TM run on Li3Zn in Fm-3m finished: volume = 15.5 Å³ per atom
DFT (r2SCAN) run on Ti4MoCo in Cmmm finished: bulk modulus = 148 GPa
revTPSS run on cubic SrVO3 in Pm-3m (remark: doubtful) finished: volume = 11.4 Å³ per atom; vs measured: volume 11.32 Å³/atom (diffraction)
SevenNet-l3i5 (machine-learned potential) run on VAu7 in I4/mmm finished: formation energy = 0.02 eV per atom
hybrid DFT (HSE06) run on CoPtCu5 in R3m finished: density of states within about 0.2 eV of the Fermi level = 0.295 states/eV per atom, spin polarisation near the Fermi level = -17.27 %, largest spin moment on one atom = 2.230 μB
DFT (r2SCAN) run on ZrNb2Ti3Ge2Si in Amm2, +2.4% (010) biaxial strain finished: volume = 17.3 Å³ per atom
r²SCAN+D3(BJ) run on β-strontium disilicide finished: volume = 22.3 Å³ per atom; vs measured: volume 22.63 Å³/atom (diffraction)
DFT (LDA) run on VNi5As in P4/mmm finished: magnetic moment = 0.07 μB per atom